Calculated properties

formula; space group; system; experiment; functional; remark; result
trigonal YSc3Ga2N6; P3m1; -; -; r2SCAN0; -; calculated E_g 2.2 eV
hexagonal MoC2; P6222; -; -; DFT-PBE; -; density of states within about 0.2 eV of the Fermi energy 0.354 states/eV per atom
cubic K2TaCl6; Fm-3m; -; volume = 27.72 Å³/atom (293 K, diffraction); MACE-MPA-0 (machine-learned potential); -; atomic volume 29 Å3/atom
cubic CaCd4La; F-43m; fixed BaCd4La cell; -; AM05; -; density of states within about 0.2 eV of the Fermi energy 0.538 states/eV per atom
tetragonal ordered Mg0.75Zn0.25O; P4/mmm; -; -; MACE-MPA-0 (machine-learned potential); -; B_0 154 GPa
CdI2-type HfS2; -; under biaxial strain of -3% in the (0001) plane; -; DFT (LDA); -; "E(ε) − E(0) 22.20 meV/atom; mean in-plane stress σ_∥ (positive = tensile) -6.058 GPa"
rocksalt TiN; -; under biaxial strain of +1.5% in the (001) plane; -; MEAM (force field); -; "E(ε) − E(0) 8.928 meV/atom; mean in-plane stress σ_∥ (positive = tensile) 9.665 GPa"
rhombohedral RuCoNi2; R-3m; -; -; PET-OMat-S (machine-learned potential); without LO-TO splitting; highest-frequency Γ mode without LO–TO splitting 266 cm-1
BaSrZr2O6; Amm2; +0.8% biaxial strain in the (100) plane; -; DFT-PBE; -; "first-shell O bond distance (max.) 2.159 angstrom; lattice strain Δd/d_0 of the (100) planes -0.426 %"
trigonal LaYO3; P3m1; -; -; DFT-PBE; -; mean clamped-ion dielectric constant 4.640
monoclinic ordered Ta0.5Nb0.5VO5; Pm; under biaxial strain of -1.2% in the (100) plane; -; DFT-PBEsol; -; atomic volume 13 Å3/atom
tetragonal W3Ni2; I4/mmm; -; -; EAM (force field); "doubtful: it relaxed to a cell whose proportions differ from the given one's by over 8%; without LO-TO splitting"; highest-frequency Γ mode without LO–TO splitting 230 cm-1
tetragonal LuMnHg2; P4/mmm; -; -; MACE-MPA-0 (machine-learned potential); -; "polycrystalline shear modulus in the Voigt-Reuss-Hill approximation 27.01 GPa; VRH-averaged elastic modulus E 70.92 GPa; ν (Hill average) 0.313; longitudinal acoustic velocity (polycrystalline average) 2.833 km/s; S-wave velocity of the polycrystalline material 1.479 km/s; θ_D^el 177.9 K"
Zn2PI; R3m; -; -; revPBE; -; direction-averaged hole mass m_h (harmonic mean) 0.251 m₀
HfB2; P6/mmm; on the lattice of AlB2; unstrained HfB2 (P6/mmm): bulk modulus = 222 GPa; PET-OMAD-S (machine-learned potential); -; B_0 414 GPa
trigonal ordered MoSSe0.5Te0.5; P3m1; -; -; hybrid DFT (HSE06); -; calculated E_g 0.8 eV